With rev-vdW-DF2, we obtain for AlB₂P₃ (Cmcm) (P = 1 GPa) a distance from B to its farthest first-shell neighbor of 1.910 Å and a volumetric strain of -3.608 %.

With GGA-PBE, we obtain for AlInAu (F4̄3m) a compression modulus of 78 GPa.

With GGA-PBEsol, we obtain for Al₇N₂P₃As₂ (Imm2) (+2% uniaxial deformation along [001]) a distance from N to its farthest first-shell neighbor of 2.036 Å and a strain averaged over the two transverse directions of -0.637 %.

Calculations on rhombohedral TiBaO₃ (+1.6% (101̄0) biaxial strain) with HSE yield a computed minimum vertical band gap of 4.700 eV. In experiments on unstrained TiBaO3 (tetragonal, P4mm), the smallest direct gap is 3.13 eV (single crystal, 298 K, from k^2 extrapolation, optical absorption edge).

Calculations on rutile NbO₂ (P4₂/mnm) with GGA-PBE yield a formation enthalpy of -2.55 eV per atom. When it is measured, the formation enthalpy is -797 kJ/mol (rutile type).

Calculations on hcp Ag (P63/mmc) (-0.75% biaxial strain in the (0001) plane) with EAM (force field) (remark: without LO-TO splitting) yield a highest-frequency Γ mode without LO–TO splitting of 171 cm^-1.

With GGA-PBEsol, we obtain for calcite-type ScBO3 (R-3c) (+2.4% shear strain between [0001] and [1-100]) (remark: doubtful: differences from other cells or methods may come from unequal k-meshes, smearings or other settings; without LO-TO splitting) a highest-frequency Γ mode without LO–TO splitting of 1217 cm^-1.

With PET-OMat-S (machine-learned potential), we obtain for Mg4As2Te (P-6m2) (on the lattice of Mg4As2Se) a c11 of 80.09 GPa, a c12 of 60.33 GPa, a c13 of 20.17 GPa, a c33 of 80.15 GPa and a c44 of -2.28 GPa.

With GGA-PBE, we obtain for cubic FeLaO₃ (P = 5 GPa) (remark: doubtful: the k-mesh, or the interpolation on it, may be too coarse) a mean atomic volume of 11.3 Å³/atom. In the lab, FeLaO3 (Pnma) at ambient pressure shows a volume of 12.14 Å³/atom (275 K, diffraction).

With GGA-PBE, we obtain for ordered PbHgS₀.₅Se₁.₅ (Pm) a conduction-band effective mass of 0.14 m₀.

Calculations on ordered Hf₀.₅Zr₀.₅C (P4/mmm) (-2.4% uniaxial deformation along [001]) with PET-MAD-S 1.6 (machine-learned potential) yield a strain energy Es of 10.90 meV atom⁻¹ and a uniaxial stress σ (positive in tension) of -11.77 GPa.

With r2SCAN+D4, we obtain for beta-GaN an average ε∞ of 5.456, a static refractive index n(0) averaged over directions of 2.336 and an optical anisotropy Δn (ne − no) of 0.000. Experimentally, GaN (F-43m) has an electronic permittivity of 5.35 (zinc blende, single crystal, 300 K) and a refractive index of 2.25 (zincblende, at 1550 nm).

Calculations on InAlO₃ (R3c) with MACE-MPA-0 (machine-learned potential) yield a mean atomic volume of 10.6 Å³/atom.

With PBE+D3, we obtain for BiSbSe₃ (Cm) a formation enthalpy of -0.27 eV per atom.

With DFT-LDA, we obtain for Ni7AuIn4 (P2/m) a computed VBM–CBM gap of 0.00 eV.

With GGA-PBEsol, we obtain for rock-salt ScN (Fm-3m) a mean atomic volume of 11.2 Å³/atom. In the lab, it shows a volume of 11.46 Å³/atom (diffraction).

With PET-OMat-S (machine-learned potential), we obtain for WZrSi₄ (F222) an isotropic shear modulus μ (Hill approximation) of 119.5 GPa and a polycrystalline Young's modulus (Hill) of 288.0 GPa.

With r²SCAN, we obtain for CrTaN₂ (Imm2) (in the TaNbN₂ lattice) a net spin moment of 0.28 μB per atom.

Calculations on CoFeMo₄B₄ (P4/m) (+2% (110) biaxial strain) with PW91 yield a net spin moment of 0.20 μB per atom.

With SevenNet-l3i5 (machine-learned potential), we obtain for K₃Sb (P6₃/mmc) (+2% (0001) biaxial strain, out-of-plane dimension fixed) a strain energy Es of 3.521 meV atom⁻¹ and a ⟨σ∥⟩ (tension positive) of 0.623 GPa.

Calculations on In₃B₃N₅P (P3m1) with r2SCAN+rVV10 yield a mean atomic volume of 11.4 Å³/atom.

Calculations on Rh₂Cr₃NbC (I4̄2d) with GGA-PBE yield a mean atomic volume of 13.3 Å³/atom.

With GGA-PBE, we obtain for Al3InN4 (Pm-3m) (remark: doubtful) a directional harmonic mean hole mass ⟨1/mh*⟩⁻¹ of 0.417 m₀.

Calculations on Li₁₃Ge₅ (P3̄m1) with r2SCAN+SOC yield a computed VBM–CBM gap of 0.00 eV.

Calculations on ordered KBeAs₀.₅Sb₀.₅ (P6̄m2) with HSE06@PBE yield a computed minimum vertical band gap of 1.317 eV.

With GGA-PBEsol, we obtain for ordered Zr₀.₇₅Hf₀.₂₅O₂ (P4̄3m) a conduction-band effective mass of 1.19 m₀.

With DFT-LDA, we obtain for ordered Sc₀.₅Ga₀.₅N (P4/mmm) a lowest optical phonon frequency at Γ (imaginary shown as negative) of 115.6 cm^-1.

With DFT-LDA, we obtain for Ta₃Si₅C₈ (P4̄) a formation enthalpy of 0.14 eV per atom.

With GGA-PBE, we obtain for In₂Au₃Sb (C2/m) a formation enthalpy of -0.05 eV per atom.

With GFN1-xTB (tight binding), we obtain for Al₂Ga₃InP₆ (P4̄m2) (-3% (110) biaxial strain) a strain energy Es of 14.04 meV atom⁻¹ and a ⟨σ∥⟩ (tension positive) of -3.462 GPa.

Calculations on alpha-Si₃N₄ (-1% uniaxial deformation along [11̄00]) with SevenNet-0 (machine-learned potential) yield a mean atomic volume of 10.6 Å³/atom. When unstrained Si3N4 (P31c) is measured, the volume is 10.49 Å³/atom (diffraction).

With GGA-PBEsol, we obtain for Al3GaSb4 (P-43m) (+2% biaxial strain in the (001) plane) a mean atomic volume of 29.6 Å³/atom.